magnesite (MgCO3) (space group R-3c) by DFT-PBEsol -> enthalpy of formation -2.12 eV atom⁻¹; vs observed: formation enthalpy = -1095.8 kJ/mol, or -2.2714 eV/atom (298 K)
half-Heusler HoNiSb by HSEsol -> enthalpy of formation -1.13 eV atom⁻¹
La10OSe14 (space group I41/acd, No. 142) by optB86b-vdW -> enthalpy of formation -2.21 eV atom⁻¹
LiV3O8 (space group P21/m, No. 11) by PBE+U -> enthalpy of formation -2.37 eV atom⁻¹
EuBiW2O9 (space group Pnma, No. 62) by DFT-PBE -> enthalpy of formation -2.19 eV atom⁻¹
Na2In2GeS6 (space group Cc, No. 9) by B3LYP -> enthalpy of formation -0.91 eV atom⁻¹
HoRh2 (space group Fd-3m, No. 227) by HSE06+D3 -> enthalpy of formation -0.91 eV atom⁻¹
YPtSb (space group F-43m, No. 216) by r2SCAN, corrected for spin-orbit coupling -> enthalpy of formation -1.34 eV atom⁻¹
L12 ScAl3 (space group Pm-3m, No. 221) by PBE+D3 -> enthalpy of formation -0.48 eV atom⁻¹; vs observed: formation enthalpy = -174 kJ/mol (L12 ordered cubic, 300 K)
Ag7PbP3S12 (space group P21/c, No. 14) by DFT-r2SCAN -> enthalpy of formation -0.31 eV atom⁻¹
rhombohedral B4C (space group R-3m, No. 166) by BLYP -> enthalpy of formation -0.05 eV atom⁻¹; vs observed: formation enthalpy = -72 kJ/mol
MgCu2-type LuAl2 by optB88-vdW -> enthalpy of formation -0.49 eV atom⁻¹
skutterudite RhAs3 by optB88-vdW -> enthalpy of formation -0.40 eV atom⁻¹
γ-CsPbI3 by MS2 -> enthalpy of formation -1.04 eV atom⁻¹; vs observed: formation enthalpy = -538.9 kJ/mol (solution calorimetry in DMSO)
Eu3Sb4S9 (space group Pnma) by r2SCAN0 -> enthalpy of formation -1.14 eV atom⁻¹
Hf5Sn3 (space group P63/mcm, No. 193) by HSE06, corrected for spin-orbit coupling -> enthalpy of formation -0.47 eV atom⁻¹
NiSO4 (space group Cmcm, No. 63) by BLYP -> enthalpy of formation -1.05 eV atom⁻¹; vs observed: formation enthalpy = -872.9 kJ/mol, or -1.508 eV/atom (298.15 K)
BaLa2In2S7 (space group Pbam, No. 55) by RPBE -> enthalpy of formation -1.48 eV atom⁻¹
Heusler Co2TiSn by revPBE+D3 -> enthalpy of formation -0.46 eV atom⁻¹; vs observed: formation enthalpy = -154 kJ/mol (powder, 298 K, high-temperature direct synthesis calorimetry)
BeSO4 (space group I-4, No. 82) by PET-OMATPES (a learned potential that was trained on r2SCAN), at its own relaxed structure and not DFT's -> enthalpy of formation -1.98 eV atom⁻¹; vs observed: formation enthalpy = -286 kcal/mol (298 K)
V5Ge3 (space group I4/mcm) by DFT-HSE06 -> enthalpy of formation -0.56 eV atom⁻¹; vs observed: formation enthalpy = -331.8 kJ/mol (tetragonal, 298 K)
Ba2B10O17 (space group P-1, No. 2) by DFT-r2SCAN -> enthalpy of formation -2.75 eV atom⁻¹
Ti3O5(OH)2 (space group C2/m, No. 12) by rev-vdW-DF2 -> enthalpy of formation -2.60 eV atom⁻¹
FeGa3 (space group P42/mnm, No. 136) by PBE+D3 -> enthalpy of formation -0.26 eV atom⁻¹; vs observed: formation enthalpy = -99.2 kJ/mol, or -0.257 eV/atom (powder, 298 K, direct synthesis calorimetry)